Task: estimate the r2SCAN result for Al2SbAs (P-6m2) (1 + 1 superlattice).
Answer: mean atomic volume 20.7 Å^3/atom

Task: estimate the PBEsol result for PbMgSnTe3 (P3m1).
Answer: cell parameter a 4.407 Å, c-axis length 10.78 Å, density ρ 6.711 g/cm^3, mean distance to the closest neighbouring atom 3.071 Å and mean separation ⟨d⟩ between tellurium and its 6 closest neighbors 3.118 Å

Task: estimate the PBEsol result for CaIrPtSiGe (P21/m) (2 + 2 superlattice).
Answer: mean atomic volume 17.4 Å^3/atom

Q: What does PBEsol give for monoclinic Hg2ZnCdS4 (Cm, no. 8) (1 + 1 superlattice)?
A: The mean atomic volume is 23.6 Å^3/atom.

Task: estimate the rSCAN result for orthorhombic trititanium aluminide (Ti3Al) (Pmmn, no. 59) (remark: doubtful: it includes the strain energy of another functional's geometry).
Answer: formation energy from the elements -0.29 eV/atom
Experiment gives Ti3Al (P63/mmc) a formation enthalpy of -96 kJ/mol, or -0.25 eV/atom.

Q: What does RPA@r²SCAN give for rhombohedral PbTlSeBr (R3m, no. 160)?
A: The formation energy from the elements is -0.79 eV/atom.

Task: estimate the AM05 result for tetragonal Ca2ZrSiO6 (P4/mmm, no. 123) (1 + 1 superlattice).
Answer: mean atomic volume 11.8 Å^3/atom

Q: What does BLYP+U give for trigonal MgZnS2 (P3m1, no. 156) (2 + 2 superlattice)?
A: The θD^el is 355.1 K.

Task: estimate the MS2 result for RhAl2Cu2 (P4/m) (1 + 1 superlattice).
Answer: DOS within ~0.4 eV of EF 0.375 states/eV per atom

Q: What does HSE06 give for orthorhombic CdHgP4 (F222, no. 22) (remark: doubtful: it includes the strain energy of another functional's geometry)?
A: The formation energy from the elements is -0.07 eV/atom.

Task: estimate the PBEsol result for HfSn2 (Cmcm).
Answer: mean atomic volume 22.1 Å^3/atom

Task: estimate the LDA result for orthorhombic KAgBr2 (Pmmn, no. 59) (2 + 2 superlattice).
Answer: average electron effective mass 0.28 m₀

Q: What does r2SCAN give for tetragonal Ca3Zn (P4/mmm, no. 123)?
A: The density ρ is 2.303 g/cm^3, the mean distance to the closest neighbouring atom is 3.335 Å, the cell parameter a is 3.776 Å, the c-axis length is 9.388 Å and the mean separation ⟨d⟩ between calcium and its 12 closest neighbors is 3.709 Å.
When Ca3Zn (Re3B type, Cmcm) is measured, the density is 2.2 g/cm³ (X-ray density, X-ray diffraction).

Task: estimate the LAK result for KAuCl4 (C2/c) (remark: doubtful).
Answer: average electron effective mass 7.76 m₀

Task: estimate the PBEsol result for monoclinic Ba2Au2GaSn (P21/c, no. 14) (2 + 2 superlattice).
Answer: mean atomic volume 26.2 Å^3/atom

Task: estimate the MS1 result for tetragonal HfTiAs (I4/mmm, no. 139) (1 + 1 superlattice) (remark: doubtful: it includes the strain energy of another functional's geometry).
Answer: formation energy from the elements -0.68 eV/atom

Q: What does PBEsol give for orthorhombic Hf2ZrTaW4Si4 (Amm2, no. 38) (1 + 1 superlattice)?
A: The formation energy from the elements is -0.45 eV/atom.

Q: What does LAK give for hexagonal HfZrC2 (P63/mmc, no. 194) (remark: doubtful: it includes the strain energy of another functional's geometry)?
A: The formation energy from the elements is -0.91 eV/atom.

Q: What does SCAN give for orthorhombic magnesium metastannate (MgSnO3) (Cmcm, no. 63)?
A: The calculated band-gap energy is 2.68 eV.
Measurements on MgSnO3 (phase not stated) find an optical gap of 3.38 eV (film, direct allowed, spray-deposited from 1:1 Mg:Sn solution, annealed at 500 C, Tauc plot).

Q: What does PBEsol give for orthorhombic BaCo2GaAs (Cmme, no. 67) (2 + 2 superlattice)?
A: The mean separation ⟨d⟩ between arsenic and its 4 closest neighbors is 2.290 Å.

Q: What does SevenNet-0 (machine-learned potential) give for trigonal Ni4BC (P-3m1, no. 164) (2 + 2 superlattice)?
A: The bulk modulus K is 158 GPa.

Task: estimate the r2SCAN result for monoclinic NaLiTi2S4 (P21/m, no. 11) (2 + 2 superlattice).
Answer: DOS within ~0.4 eV of EF 0.491 states/eV per atom

Q: What does optB88-vdW give for monoclinic Li3AgH4Se2S2 (P2, no. 3) (2 + 2 superlattice)?
A: The calculated band-gap energy is 2.45 eV.

Q: What does mBEEF give for trigonal TiMoS2Te2 (P3m1, no. 156) (remark: doubtful: it includes the strain energy of another functional's geometry)?
A: The formation energy from the elements is -0.73 eV/atom.